First-principles data

NaCl-type KBr
functional: DFT-LDA
mean atomic volume: 32 A^3/atom
experimental value: volume = 35.94 Å³/atom (diffraction)

Al2AsSb (space group P-4m2), -2% biaxial strain in the (001) plane
functional: PET-OMat-S (machine-learned potential)
energy relative to the unstrained structure: 6.128 meV atom⁻¹
average in-plane normal stress (+ tensile, − compressive): -1.875 GPa

B2 IrAl
functional: DFT (PBE)
longitudinal wave speed cL in a polycrystal: 5.131 km/s
polycrystalline transverse sound velocity: 2.596 km/s
θD from the mean sound velocity: 361.9 K

Ru₂Ge₃ (space group I4/mmm)
functional: DFT (PBEsol)
elastic stiffness c44: 72.34 GPa
maximum site-projected spin moment: 0.384 Bohr magnetons
ħω_p (directional average): 4.431 eV
in-plane Drude plasma frequency: 4.677 eV
Drude ħω_p (c-axis component): 3.894 eV
directionally averaged resistivity–mean free path product: 11.57 10⁻¹⁶ Ω m²

HfNi₂Si₂ (space group I4/mmm)
functional: DFT (PBEsol)
density of states within about 0.2 eV of the Fermi energy: 0.522 states/eV per atom
modulus of rigidity (Hill average): 83.49 GPa
E_Hill: 218.5 GPa
elastic stiffness c11: 269.2 GPa
elastic stiffness c12: 128.7 GPa
elastic stiffness c13: 157.0 GPa

rock salt NaF, 1.5 GPa
functional: DFT-LDA
calculated band gap Eg: 6.1 eV
experimental value: NaF (Fm-3m) at ambient pressure: band gap = 11.5 eV (approximate value)

NiRhAl2 (space group P4/mmm)
functional: DFT (PBEsol)
density of states within about 0.2 eV of the Fermi energy: 0.422 states/eV per atom
average band velocity magnitude at EF: 4.764 10⁵ m/s
modulus of rigidity (Hill average): 85.48 GPa
E_Hill: 223.1 GPa
elastic stiffness c11: 264.9 GPa
elastic stiffness c12: 147.7 GPa

YCdGe (space group P6₃/mmc)
functional: DFT (PBEsol)
compression modulus: 76 GPa

LaSe (space group Fm-3m), on the lattice of LaSb
functional: DFT (PBE)
density of states within about 0.2 eV of the Fermi energy: 0.852 states/eV per atom
average band velocity magnitude at EF: 4.979 10⁵ m/s

YAlN₂ (space group P3m1), ε_biax = +3% in the (0001) plane
functional: MACE-MPA-0+D3(BJ) (machine-learned potential)
energy relative to the unstrained structure: 13.10 meV atom⁻¹
average in-plane normal stress (+ tensile, − compressive): 4.451 GPa

CdHgSeTe (space group R3m)
functional: r2SCAN meta-GGA
remark: doubtful: it includes the strain energy of another functional's geometry
ΔEf: -0.4 eV per atom

SiC (space group P6̄m2), ε_biax = -1.5% in the (0001) plane
functional: DFT-LDA
lowest q = 0 optical phonon frequency ν_opt (minus sign if imaginary): 70.75 cm^-1

PbAs₂O₆ (space group P3̄1m), cell parameters taken from PbSb₂O₆
functional: HSE06@PBE
calculated min. direct gap: 2.236 eV

AuCuIn (space group F4̄3m)
functional: DFT (PBEsol)
mean atomic volume: 20 A^3/atom

IrAgNiAl₃ (space group P4mm)
functional: DFT (PBEsol)
density of states within about 0.2 eV of the Fermi energy: 0.257 states/eV per atom
modulus of rigidity (Hill average): 68.78 GPa
E_Hill: 180.2 GPa
elastic stiffness c11: 274.1 GPa
elastic stiffness c12: 103.0 GPa
elastic stiffness c13: 134.8 GPa

ordered In₀.₅Ga₀.₅N (space group P3m1), ε_biax = +2.4% in the (0001) plane
functional: DFT (PBE)
electron effective mass: 0.05 mₑ

MgGeP2 (space group P3m1)
functional: r2SCAN meta-GGA
calculated band gap Eg: 0.0 eV
experimental value: MgGeP2 (sphalerite, F-43m): band gap = 2.0 eV

rock salt MgS
functional: PET-OMat-S (machine-learned potential)
orientation-averaged phonon thermal conductivity at 300 K: 15.01 W/mK
Tr(κL)/3 at 300 K with zero isotopic mass variance: 15.65 W/mK

bcc Li, ε_biax = +1.6% in the (001) plane
functional: WC
density of states within about 0.2 eV of the Fermi energy: 0.477 states/eV per atom
average band velocity magnitude at EF: 8.366 10⁵ m/s
ħω_p (directional average): 6.748 eV
in-plane Drude plasma frequency: 6.715 eV
Drude ħω_p (c-axis component): 6.813 eV
directionally averaged resistivity–mean free path product: 9.346 10⁻¹⁶ Ω m²
experimental value: unstrained Li (Im-3m): plasma energy = 6.4 eV (Drude fit to optical data), plasma energy = 6.4 eV (by fitting optical data)

ordered Mg₀.₅Zn₀.₅O (space group P3m1), under uniaxial strain of +3% in the [0001] direction
functional: HSE06@PBE
calculated band gap Eg: 3.5 eV
experimental value: Mg0.5Zn0.5O (alloy): band gap = 4.5 eV (film, metastable solid solution)

WP (space group P6̄m2)
functional: DFT-LDA
mean atomic volume: 14 A^3/atom
experimental value: WP (Pnma): volume = 14.39 Å³/atom (diffraction)

calcite CaCO₃ (space group R3̄c)
functional: PBE+D3(BJ)
mean atomic volume: 12 A^3/atom
experimental value: volume = 12.27 Å³/atom (diffraction)

tetragonal rutile SnO₂, TiO2 (rutile) type input geometry
functional: TPSS
mean atomic volume: 12 A^3/atom
experimental value: volume = 11.92 Å³/atom (diffraction)

Li₂CN₂ (space group I4/mmm)
functional: DFT (PBEsol)
compression modulus: 52 GPa

SbI (space group P63/mmc)
functional: WC
remark: doubtful
average band velocity magnitude at EF: 7.422 10⁵ m/s

tetragonal BaO₂ (space group I4/mmm), ε_biax = +2.4% in the (001) plane
functional: r2SCAN meta-GGA
calculated band gap Eg: 2.6 eV

HfTiN (space group Pmn2₁)
functional: AM05+SOC
density of states within about 0.2 eV of the Fermi energy: 0.459 states/eV per atom

ordered In₀.₇₅Ga₀.₂₅N (space group R3̄m)
functional: PET-OMat-S (machine-learned potential)
mean atomic volume: 12 A^3/atom

MgO, ε_biax = -2.4% in the (111) plane
functional: GW (G0W0 from PBE)
calculated min. direct gap: 7.539 eV
experimental value: unstrained MgO (rock-salt, Fm-3m): band gap = 7.8 eV (approximate)

SrBi₂O₆ (space group P3̄1m)
functional: MS2
calculated band gap Eg: 1.7 eV
experimental value: optical gap = 2.0 eV (diffuse reflectance)

AlBN₂ (space group P3m1)
functional: DFT (PBEsol)
remark: without LO-TO splitting
highest optical phonon frequency at Γ: 1020 cm^-1

KTaO3 (space group Pm-3m), -3% uniaxial strain along [001]
functional: GW (G0W0 from PBE)
calculated min. direct gap: 3.939 eV
experimental value: unstrained KTaO3 (Pm-3m): smallest direct gap = 4.35 eV (single crystal, spectroscopic ellipsometry)